Simulation summary

AgBe2AlO4 (R-3m, #166), start: HSE06
functional: G0W0@HSE06
least direct gap by G0W0 from HSE06: 4.47 eV
excess of the least direct gap over the band gap by G0W0 from HSE06: 0.39 eV

ordered In0.5Ga0.5Sb0.5As0.5 (P3m1, #156), start: HSE06
functional: G0W0@HSE06
least direct gap by G0W0 from HSE06: 0.57 eV
excess of the least direct gap over the band gap by G0W0 from HSE06: 0.00 eV

ZnGa2SnN4 (Pc, #7), start: HSE06
functional: G0W0@HSE06
least direct gap by G0W0 from HSE06: 2.62 eV
excess of the least direct gap over the band gap by G0W0 from HSE06: 0.00 eV

HgZn2Te3 (Cc, #9), start: HSE06
functional: G0W0@HSE06
least direct gap by G0W0 from HSE06: 1.78 eV
excess of the least direct gap over the band gap by G0W0 from HSE06: 0.00 eV

AuGaO2 (R-3m), start: HSE06
functional: G0W0@HSE06
least direct gap by G0W0 from HSE06: 3.21 eV
excess of the least direct gap over the band gap by G0W0 from HSE06: 1.76 eV

cubic ruthenium ditelluride, start: HSE06
functional: G0W0@HSE06
least direct gap by G0W0 from HSE06: 0.62 eV
excess of the least direct gap over the band gap by G0W0 from HSE06: 0.09 eV

Li4Ag5CuCd4In10S24 (P-4), start: HSE06
functional: G0W0@HSE06
least direct gap by G0W0 from HSE06: 1.27 eV
excess of the least direct gap over the band gap by G0W0 from HSE06: 0.00 eV

2H delafossite silver aluminium oxide, start: HSE06
functional: G0W0@HSE06
least direct gap by G0W0 from HSE06: 4.44 eV
excess of the least direct gap over the band gap by G0W0 from HSE06: 1.08 eV

CaZn2Sb2 (P-3m1, #164), start: HSE06
functional: G0W0@HSE06
least direct gap by G0W0 from HSE06: 0.68 eV
excess of the least direct gap over the band gap by G0W0 from HSE06: 0.00 eV
expt.: band gap = 0.26 eV (polycrystal, thermal gap from the Seebeck maximum)

Ca2Zn2As2Te (R-3m, #166), start: HSE06
functional: G0W0@HSE06
least direct gap by G0W0 from HSE06: 1.66 eV
excess of the least direct gap over the band gap by G0W0 from HSE06: 0.00 eV

BaSrCuGaO3Se (P4/nmm), start: HSE06
functional: G0W0@HSE06
least direct gap by G0W0 from HSE06: 2.11 eV
excess of the least direct gap over the band gap by G0W0 from HSE06: 0.00 eV

HgSnF6 (R-3, #148), start: HSE06
functional: G0W0@HSE06
least direct gap by G0W0 from HSE06: 6.85 eV
excess of the least direct gap over the band gap by G0W0 from HSE06: 0.00 eV